First-principles data

Task: estimate the PBE+D3(BJ) result for trigonal NbSSe (space group P3m1, trigonal).
Answer: cell volume per atom 19.2 Å3/atom

Q: What does r2SCAN meta-GGA give for stannite Cu<sub>2</sub>HgGeS<sub>4</sub> (remark: without LO-TO splitting)?
A: The highest phonon wavenumber at q = 0 (without LO–TO splitting) is 373 1/cm.

Q: What does optB86b-vdW give for SiC2 (space group P-3m1)?
A: The cell volume per atom is 9.2 Å3/atom.

Q: What does r2SCAN meta-GGA give for tetragonal Ti<sub>2</sub>Ru<sub>3</sub>RhAl<sub>2</sub> (space group P4/mmm, tetragonal) (ε<sub>biax</sub> = +2% in the (001) plane)?
A: The ε<sub>⊥</sub> (normal to the (001) plane) is -1.168 %.

Q: What does MACE-MPA-0 (machine-learned potential) give for monoclinic AsGaB<sub>2</sub>N<sub>4</sub> (space group Pm, monoclinic) (remark: without LO-TO splitting)?
A: The highest phonon wavenumber at q = 0 (without LO–TO splitting) is 856 1/cm.

Q: What does PET-OMAD-S (machine-learned potential) give for hexagonal MoP (space group P6<sub>3</sub>/mmc, hexagonal) (under uniaxial strain of -3% in the [1-100] direction)?
A: The energy relative to the unstrained structure is 8.890 meV/atom and the uniaxial stress σ (positive in tension) is -6.879 GPa.

Q: What does HSE06 hybrid DFT give for tetragonal Zn<sub>2</sub>TeS (space group P-4m2, tetragonal)?
A: The calculated band-gap energy is 1.84 eV.
As measured, ZnS0.5Te0.5 (alloy) has a band gap of 2.36 eV.

Q: What does r2SCAN meta-GGA give for orthorhombic Hf<sub>2</sub>Ti<sub>3</sub>N<sub>5</sub> (space group Immm, orthorhombic) (ε<sub>biax</sub> = -0.8% in the (001) plane)?
A: The density of states N(E) averaged over approximately E<sub>F</sub> ± 0.2 eV is 0.361 states/eV per atom, the energy relative to the unstrained structure is 2.411 meV/atom and the mean in-plane stress σ<sub>∥</sub> (positive = tensile) is -4.641 GPa.

Q: What does DFT (PBE) give for orthorhombic HfSiO<sub>4</sub> (space group Cmmm, orthorhombic) (ε<sub>biax</sub> = -1% in the (001) plane)?
A: The unit-cell edge length a is 6.308 angstrom, the b-axis length is 6.497 angstrom, the c lattice constant is 2.991 angstrom, the crystal density is 7.330 g cm⁻³, the avg. NN distance r<sub>NN</sub> is 1.853 angstrom and the minimum distance from Hf to its nearest neighbors is 2.043 angstrom.
When unstrained HfSiO4 (hafnon, zircon type, I41/amd) is measured, the density is 7 g/cm³.

Q: What does DFT (PBEsol) give for tetragonal CoNiAl<sub>2</sub> (space group P4/mmm, tetragonal) (+3% (001) biaxial strain, out-of-plane dimension fixed)?
A: The avg. NN distance r<sub>NN</sub> is 2.504 angstrom, the minimum distance from Ni to its nearest neighbors is 2.528 angstrom and the distance from nickel to the furthest atom in its first coordination sphere is 2.528 angstrom.

Q: What does DFT (PBEsol) give for perovskite KTaO<sub>3</sub> (remark: doubtful: it includes the strain energy of another functional's geometry)?
A: The heat of formation is -2.71 eV atom⁻¹.
As measured, it has a formation enthalpy of -1408 kJ/mol (perovskite, powder, calorimetry).

Task: estimate the WC result for orthorhombic Ta<sub>10</sub>Ge<sub>3</sub>Si<sub>3</sub> (space group Fmm2, orthorhombic) (uniaxial [100] strain of +2%, laterally clamped).
Answer: density of states N(E) averaged over approximately E<sub>F</sub> ± 0.4 eV 0.384 states/eV per atom

Task: estimate the WC result for tetragonal Sr<sub>2</sub>ScNbO<sub>6</sub> (space group I4/m, tetragonal) (under uniaxial strain of +1.5% in the [100] direction) (remark: doubtful).
Answer: directionally averaged hole effective mass (harmonic mean) 2.053 m_0

Task: estimate the r2SCAN meta-GGA result for trigonal Cs<sub>2</sub>TiF<sub>6</sub> (space group P-3m1, trigonal).
Answer: cell volume per atom 18.4 Å3/atom
In the lab, it shows a volume of 18.59 Å³/atom (295 K, diffraction).

Task: estimate the SCAN result for TiN.
Answer: cell volume per atom 9.5 Å3/atom
When it is measured, the volume is 9.49 Å³/atom (diffraction).

Task: estimate the MACE-MPA-0 (machine-learned potential) result for tetragonal Fe<sub>2</sub>CoPd (space group P4mm, tetragonal).
Answer: lowest optical-branch frequency at the BZ center (negative for an imaginary mode) 55.06 1/cm

Q: What does DFT (PBE) give for SnZn2PSb (space group P4mm)?
A: The calculated band-gap energy is 0.00 eV.

Q: What does DFT (PBE) give for rhombohedral AuGaTe<sub>2</sub> (space group R3m, rhombohedral)?
A: The bulk modulus B<sub>0</sub> is 44 GPa.

Task: estimate the r2SCAN meta-GGA result for monoclinic NbTi<sub>3</sub>O<sub>8</sub> (space group C2/m, monoclinic) (ε<sub>biax</sub> = +1.2% in the (100) plane).
Answer: unit-cell edge length a 9.187 angstrom, b-axis length 6.043 angstrom, c lattice constant 4.720 angstrom, crystal density 4.620 g cm⁻³, avg. NN distance r<sub>NN</sub> 1.985 angstrom and minimum distance from Nb to its nearest neighbors 1.999 angstrom

Task: estimate the PBE0 result for rhombohedral InAlPAs (space group R3m, rhombohedral) (cell parameters taken from InGaPAs).
Answer: calculated minimum vertical band gap 2.214 eV

Task: estimate the DFT-LDA result for tetragonal Ba<sub>2</sub>TiNbO<sub>6</sub> (space group P4/mmm, tetragonal) (ε<sub>biax</sub> = -2% in the (001) plane).
Answer: density of states N(E) averaged over approximately E<sub>F</sub> ± 0.2 eV 0.199 states/eV per atom, energy relative to the unstrained structure 14.30 meV/atom and mean in-plane stress σ<sub>∥</sub> (positive = tensile) -9.385 GPa

Task: estimate the r2SCAN meta-GGA result for tetragonal Fe<sub>7</sub>CoNi<sub>6</sub> (space group P4/mmm, tetragonal) (under uniaxial strain of +2.4% in the [001] direction).
Answer: density of states N(E) averaged over approximately E<sub>F</sub> ± 0.4 eV 0.610 states/eV per atom, spin polarization near the Fermi level -58.10 % and largest on-site spin moment 2.860 μB

Q: What does PET-OMat-S (machine-learned potential) give for rhombohedral Zn<sub>5</sub>S<sub>4</sub>Se (space group R3m, rhombohedral) (pressure: 3 GPa)?
A: The cell volume per atom is 20.0 Å3/atom.

Q: What does r2SCAN meta-GGA give for trigonal Ca<sub>3</sub>SiS (space group P3m1, trigonal) (pressure: 2 GPa)?
A: The cell volume per atom is 26.3 Å3/atom.

Task: estimate the MACE-MPA-0 (machine-learned potential) result for SbGa4As5 (space group Cm) (remark: without LO-TO splitting).
Answer: highest phonon wavenumber at q = 0 (without LO–TO splitting) 250 1/cm

Q: What does DFT (PBEsol) give for orthorhombic YSc<sub>2</sub>InN<sub>4</sub> (space group Pmm2, orthorhombic) (ε<sub>biax</sub> = +2% in the (001) plane)?
A: The cell volume per atom is 12.7 Å3/atom.

Task: estimate the LAK result for trigonal CuAlTe<sub>2</sub> (space group P3m1, trigonal) (ε<sub>biax</sub> = -3% in the (0001) plane).
Answer: calculated band-gap energy 0.00 eV
When unstrained CuAlTe2 (I-42d) is measured, the band gap is 2.06 eV.

Q: What does GW (G₀W₀@PBEsol) give for rhombohedral Li<sub>2</sub>TaNbS<sub>6</sub> (space group R3, rhombohedral)?
A: The calculated band-gap energy is 1.46 eV.

Q: What does DFT (PBEsol) give for tetragonal Mn<sub>6</sub>SnGeC<sub>2</sub> (space group P4/mmm, tetragonal) (ε<sub>biax</sub> = -3% in the (001) plane)?
A: The cell volume per atom is 10.4 Å3/atom.

Q: What does PBEsol+D3 give for chalcopyrite LiGaTe2 (space group I-42d) (remark: doubtful)?
A: The m<sub>e</sub>* is 0.22 m_0.

Q: What does SevenNet-0 (machine-learned potential) give for rhombohedral CdHfO<sub>3</sub> (space group R3c, rhombohedral)?
A: The cell volume per atom is 13.1 Å3/atom.

Task: estimate the DFT (PBEsol) result for cubic CrIr<sub>3</sub> (space group Pm-3m, cubic).
Answer: lowest optical-branch frequency at the BZ center (negative for an imaginary mode) 125.5 1/cm